Calculated properties

Al4AsIn4P7 (space group P2, No. 3), substitutional tin on the phosphorus site (site 3 of 5), 1/14 substitution by r²SCAN → cell length a 5.700 Å, lattice constant b 5.733 Å, unit-cell edge length c 11.61 Å, mean distance between the dopant and its 4 nearest neighbours 2.681 Å, change in average atomic volume 2.120 %
intermetallic Ba8CuGa2 (space group C2/m, No. 12) by vdW-DF3-opt2 (remark: doubtful: it includes the strain energy of another functional's geometry) → heat of formation -0.15 eV atom⁻¹
ordered Ga0.4Al0.6N (space group I-4m2, No. 119), substitutional lead on the aluminum site (site 1 of 2), 1/15 substitution by rVV10 → net spin magnetization integrated over the cell 0.925 Bohr magnetons, largest local spin magnetic moment μ_spin 0.133 Bohr magnetons
(010)-oriented Mg2SSe4Zn3 surface (space group Cm, No. 8), film thickness 6.0 Å by HSE → calculated band gap 3.32 eV
aluminum antimonide (space group Cmcm, No. 63) by r²SCAN → electronic density of states near the Fermi level (within about 0.4 eV) 0.281 states/eV per atom
TiCoNiZn (space group F-43m), (110) surface, 10.2 Å film by OFR2 (remark: doubtful: it includes the strain energy of another functional's geometry) → surface energy 2.07 J/m2
HfNbPtS6 (hafnium niobium platinum sulfide) (space group P3m1, No. 156), neutral lithium interstitial defect, 36-atom host supercell, chemical potentials taken from the elemental phases by r²SCAN+D3(BJ)-ATM+SOC (remark: doubtful: it includes the strain energy of another functional's geometry) → energy of formation -2.04 eV
Pt8PdCu2 (space group P-1) by GGA-PBEsol → electronic density of states near the Fermi level (within about 0.4 eV) 1.178 states/eV per atom
Mn3PtS8 (space group R-3m) by HSE → total magnetic moment per atom 0.75 μB/atom
SbSeCl (space group P21/m), sheet, 1 layer by EV93 → ionization potential (IP) 5.76 eV
MoAl (space group Fd-3m) by r²SCAN → cell length a 6.199 Å, crystal density 6.856 g/cm3, average nearest-neighbor distance 2.684 Å, minimum nearest-neighbour distance 2.684 Å
Mn2CoAl2B2 (manganese cobalt aluminum boride) (space group Cmmm, No. 65), (100) slab, film thickness 5.7 Å by HSE → total magnetic moment per atom 0.97 μB/atom
ordered In0.375Ga0.625As (space group Fmm2, No. 42), substitutional germanium on the arsenic site (next to 4 Ga), 1/16 substitution by SOGGA (remark: doubtful: it includes the strain energy of another functional's geometry) → substitution energy 1.01 eV
Ca2IN2 (space group C2/c, No. 15) by optPBE-vdW → electronic density of states near the Fermi level (within about 0.2 eV) 0.437 states/eV per atom
intermetallic CsKCdPb (space group Ama2, No. 40) by MACE-MPA-0+D3(BJ) (machine-learned potential) → G_Hill 5.05 GPa, Young's modulus (Voigt–Reuss–Hill average) 13.26 GPa, ν_VRH 0.313
Sc3FeSi3 (scandium iron silicide) (space group C2/m, No. 12), substitutional nickel on the iron site, 1/6 substitution by mBEEF → electronic density of states near the Fermi level (within about 0.4 eV) 0.566 states/eV per atom
InAlPAs (space group Pmm2), neutral As-on-In antisite (next to 2 As and 2 P), 32-atom cell by B1WC → calculated max. energy gap near EF 0.869 eV, calculated E_gap (HOMO-LUMO) 0.869 eV
intermetallic LiMgPdSn (space group F-43m, No. 216) by PET-MAD-S 1.6 (machine-learned potential) → volume per atom 16.8 Å³ per atom; vs measured: volume = 16.54 Å³/atom (diffraction)
Ta3Cr (space group P4/mmm), neutral B interstitial, 32-atom cell by MN15-L → electronic density of states near the Fermi level (within about 0.4 eV) 1.006 states/eV per atom
I2S2Ti (space group C2/m, No. 12), 2D sheet, 2L by rVV10 → CBM depth below vacuum 5.21 eV
intermetallic Ti2IrRh9 (space group P4/mmm, No. 123), neutral titanium antisite on the iridium site, 48-atom host supercell, chemical potentials taken from the elemental phases by MACE-MPA-0 (machine-learned potential) → energy of formation -2.67 eV
BaCaAl4O8 (space group Pm) by rigid-ion Morse (force field) → volume per atom 11.1 Å³ per atom
HfTa4Nb5 (space group P4/mmm), (101) surface, 6.4 Å film by HISS → calculated band gap 0.00 eV
alpha-RbN3 (space group I4/mcm), Ca substituting for Rb, 1 in 8 by r²SCAN → cell length a 6.183 Å, unit-cell edge length c 7.538 Å, mean distance between the dopant and its 8 nearest neighbours 2.625 Å, change in average atomic volume -2.961 %